DFT results

[CHGNet 0.3.0 (machine-learned potential)] ScIn3 (space group Pm-3m, cubic), constrained to the LaIn3 lattice: K0 = 20 GPa
[PET-OMAD-S (machine-learned potential)] GaY3N4 (space group P-43m): K0 = 124 GPa
[PBE] Ni (space group Fm-3m): K0 = 194 GPa [experiment: bulk modulus 186 GPa (isothermal)]
[GFN1-xTB (tight binding)] Ga2Al5As7 (space group C2), C2 order with 48% unlike pairs: K0 = 64 GPa
[SevenNet-0 (machine-learned potential)] GaAlSbBi (space group Pmm2, orthorhombic): K0 = 40 GPa
[MACE-MPA-0+D3(BJ) (machine-learned potential)] silver(I) chloride (space group P6_3mc, hexagonal): K0 = 36 GPa [experiment: AgCl (rock salt, Fm-3m): bulk modulus 43.41 GPa (295 K, adiabatic, from single-crystal elastic constants, ultrasonic pulse)]
[MACE-MPA-0 (machine-learned potential)] Pd3Hg (space group Pm-3m, cubic): K0 = 122 GPa
[PBEsol] Al2CTe (space group R3m, rhombohedral): K0 = 65 GPa
[LDA] Pb2NCl (space group R-3m, rhombohedral): K0 = 68 GPa
[r2SCAN+rVV10] MgZnSn2O6 (space group R3, rhombohedral): K0 = 169 GPa
[PBE+D3(BJ)] ordered GaSe0.5S0.5 (space group P-6m2, hexagonal): K0 = 34 GPa
[PBE] elpasolite Cs2KGaF6: K0 = 34 GPa
[MACE-MPA-0 (machine-learned potential)] InLiS (space group P4/mmm, tetragonal): K0 = 26 GPa
[PBE] Zn3SeTe2 (space group I-4m2, tetragonal): K0 = 44 GPa
[PBE] Be2ZnCd3SSe5 (space group P3m1, trigonal): K0 = 53 GPa
[PET-OMat-S (machine-learned potential)] LaGdB8C4 (space group I4/mmm, tetragonal): K0 = 210 GPa
[PBEsol] InGaAlSb3 (space group P3m1, trigonal): K0 = 49 GPa
[PET-OMat-S (machine-learned potential)] RbAu3PI (space group P3m1): K0 = 9 GPa
[PBEsol] Al3P2As (space group Cc, monoclinic): K0 = 82 GPa
[MACE-MPA-0 (machine-learned potential)] ZnVO3 (space group Cmcm, orthorhombic): K0 = 108 GPa
[r2SCAN] Sn5Ge3 (space group P-43m): K0 = 51 GPa
[PET-OMat-S (machine-learned potential)] In4P2AsSb (space group C2, monoclinic): K0 = 48 GPa
[PBEsol] sodium metaantimonate (space group P4/mbm, tetragonal): K0 = 149 GPa
[MACE-MPA-0 (machine-learned potential)] SrPbTi2O6 (space group Pmm2, orthorhombic): K0 = 80 GPa
[SevenNet-l3i5 (machine-learned potential)] MnCoNi2 (space group C2/m, monoclinic): K0 = 162 GPa
[MACE-MPA-0 (machine-learned potential)] Pt3Pd5 (space group Cmm2, orthorhombic): K0 = 188 GPa
[LDA] GaAl3As3Sb (space group R3m): K0 = 68 GPa
[MACE-MPA-0 (machine-learned potential)] TiCrCo4 (space group F-43m, cubic): K0 = 182 GPa
[MACE-MPA-0 (machine-learned potential)] Mn6PtNi (space group P4/mmm, tetragonal): K0 = 117 GPa
[PBE] Na2CoFeF6 (space group C2/m, monoclinic): K0 = 57 GPa
[optB88-vdW] yttrium monosulphide (space group Fm-3m, cubic), constrained to the LaS lattice: K0 = 32 GPa [experiment: unstrained YS (Fm-3m): bulk modulus 96.9 GPa (single crystal, sound velocity at 30 MHz)]
[MACE-MPA-0 (machine-learned potential)] ZnCdTa2O7 (space group Imma, orthorhombic): K0 = 153 GPa